According to r2SCAN, sodium titanium oxide (Na2Ti6O13) (C2/m, No. 12) has a lattice parameter a of 15.103 Å, a unit-cell edge length b of 3.727 Å, a lattice constant c of 9.204 Å and a beta of 98.97 deg.
According to PBE0, yttrium nickel carbide (YNiC2) (Amm2, No. 38) has a lattice parameter a of 3.586 Å, a unit-cell edge length b of 4.468 Å and a lattice constant c of 5.994 Å. Measurements on it find a = 3.573, b = 4.508, c = 6.035 Å (orthorhombic CeNiC2-type, Amm2 setting, powder XRD, on the paper's own axes).
According to B3LYP, orthorhombic Ca2Ge has a V/N of 29 A^3/atom. Measurements on Ca2Ge (P63mc) find a volume of 31.39 Å³/atom (diffraction).
At the revPBE level, rocksalt CrN (Fm-3m, No. 225) (remark: the same as without the splitting, since it is a metal in revPBE) shows a highest phonon frequency as q → 0 including the nonanalytic term of 510 1/cm.
At the r2SCAN+rVV10 level, rubidium iron molybdenum oxide (RbFeMo2O8) (P-3m1, No. 164) shows a spin moment per Fe atom of 3.93 Bohr magnetons. When RbFeMo2O8 (P-3) is measured, the ordered moment is 3.9 μB (for Fe).
At the HSE06+D3 level, intermetallic MnGa4 (Im-3m, No. 229) shows a θD of 410 K. In the lab, it shows a Debye temperature of 389 K (cubic PtHg4 type, calorimetric, relaxation calorimetry).
At the r2SCAN+rVV10 level, barium titanium oxide (BaTi5O11) (P21/c, No. 14) shows a formation enthalpy of -3.4 eV/atom.
According to revPBE+D3, 3C-AlN (remark: without LO-TO splitting) has a highest-frequency Γ mode without LO–TO splitting of 665 1/cm. Experimentally, AlN (F-43m) has a highest zone-centre phonon of 646 cm⁻¹ (film, infrared spectroscopic ellipsometry).
According to r2SCANh, BiAgCs2Br6 double perovskite (remark: without LO-TO splitting) has a highest-frequency Γ mode without LO–TO splitting of 177 1/cm. In the lab, it shows a highest zone-centre phonon of 175 cm⁻¹ (single crystal, Raman spectroscopy at 532 nm).
According to revPBE+D3, TiBaSi3O9 (P-6c2, No. 188) has a formation enthalpy of -2.9 eV/atom.
According to PBE0, B1 NaCl has a formation enthalpy of -2.0 eV/atom. When it is measured, the formation enthalpy is -412.8 kJ/mol (298 K).
At the MS2 level, strontium boride (SrB6) (Pm-3m, No. 221) shows a theoretical band gap of 0.0 eV. As measured, it has a band gap of 1.15 eV (cubic hexaboride, single crystal, ARPES).
At the rVV10 level, MnPS3 (C2/m, No. 12) shows a V/N of 21 A^3/atom.
According to MS2, ZnCs2Ge3S8 (P21/c, No. 14) (remark: it relaxed far from the starting structure) has a lattice parameter a of 7.307 Å, a unit-cell edge length b of 16.980 Å, a lattice constant c of 15.668 Å and a beta of 122.59 deg.
According to LDA, perovskite FeYO3 has a V/N of 10 A^3/atom. In experiments on it, the volume is 11.19 Å³/atom (diffraction).
At the rev-vdW-DF2 level, kagome-staircase V2Ni3O8 shows an isotropic shear modulus of 64.5 GPa, a polycrystalline elastic modulus E of 168 GPa, an effective isotropic Poisson ratio of 0.298, a C11 of 218 GPa, a C12 of 95.6 GPa and a C13 of 93.0 GPa.